Calculated properties

D023 HfAl3 (space group No. 139), niobium-for-hafnium substitution, doped with 25% niobium by r2SCAN meta-GGA → density of states within about 0.4 eV of the Fermi level 0.296 states/eV per atom
NiAs-type PtSn (space group No. 194), neutral interstitial oxygen, 32-atom simulation cell by MS2 → density of states within about 0.4 eV of the Fermi level 0.364 states/eV per atom
Ni (space group No. 225) by GGA-PBEsol → density of states within about 0.4 eV of the Fermi level 1.522 states/eV per atom, spin polarisation near the Fermi level -65.23 %, largest spin moment on one atom 0.654 μB [expt.: ordered moment 0.62 μB (for Ni, neutron scattering)]
Zr3Ti4N7 (space group No. 71), tin-for-titanium substitution (site 2 of 2), doped with 25% tin by DFT-LDA → density of states within about 0.4 eV of the Fermi level 0.363 states/eV per atom